[DFT-LDA] cubic NaCaBi (space group F-43m): hole effective mass (harmonic mean over directions) = 1.678 m_0, shear modulus (VRH average) = 15.40 GPa, E_Hill = 39.41 GPa, elastic constant C11 = 50.99 GPa, elastic constant C12 = 19.19 GPa
[HSE06 hybrid DFT] Sr4SbBiO (space group I4mm), on the lattice of Ba4SbBiO: lowest optical-branch frequency at the BZ center (negative for an imaginary mode) = 42.17 cm⁻¹
[r2SCAN+rVV10] tetragonal Ta5Rh2 (space group I4/mmm): computed band gap = 0.0 eV
[r2SCAN+D3(BJ)] TaPt2S3Te2Se (space group Cm): theoretical density = 8.383 g/cm^3, average distance from each atom to its closest neighbor = 2.462 Å, a = 13.08 Å, b-axis lattice constant = 3.620 Å, lattice constant c = 8.721 Å, angle between the a and c axes of the conventional cell = 106.1 °
[DD-RSH-CAM] cubic TaCoSi (space group F-43m): computed E_g^dir = 1.763 eV
[r2SCAN meta-GGA] monoclinic Ga4SiO8 (space group C2/m), +4.5% (001) biaxial strain: mean atomic volume = 11 Å3/atom
[WC] α-SnS (space group Pnma), +2.4% biaxial strain in the (010) plane: computed band gap = 1.0 eV [expt.: unstrained SnS (orthorhombic layered, Pnma): band gap 1.15 eV (80 K, optical absorption)]
[DFT-LDA] Sc2In2AlN5 (space group R-3m): hole effective mass (harmonic mean over directions) = 0.645 m_0